First-principles data

Crystal & Symmetry & System & Functional & Mean atomic volume [A^3/atom] & lab value \\
\hline
Ga2AlNAs2 & I-4m2, #119 & - & RPBE & 20 & - \\
V4ZnC3 & P63/mmc, #194 & - & PBE & 11 & - \\
ordered GaP0.6Sb0.4 & R3m, #160 & - & PBEsol & 23 & - \\
Ti2MoCu3 & P3m1, #156 & at 15 GPa & r2SCAN & 13 & - \\
rock-salt indium monophosphide & Fm-3m, #225 & - & RPBE & 22 & InP (F-43m): volume = 25.27 Å³/atom (diffraction) \\
RuNbO4 & Cmmm, #65 & +1.2% uniaxial strain parallel to [010] & MACE-MPA-0 (machine-learned potential) & 12 & - \\
indium trifluoride & Pm-3m, #221 & - & LDA & 17 & InF3 (R-3c): volume = 15.19 Å³/atom (diffraction) \\
GaGe & I-4m2, #119 & - & PBEsol+SOC & 18 & - \\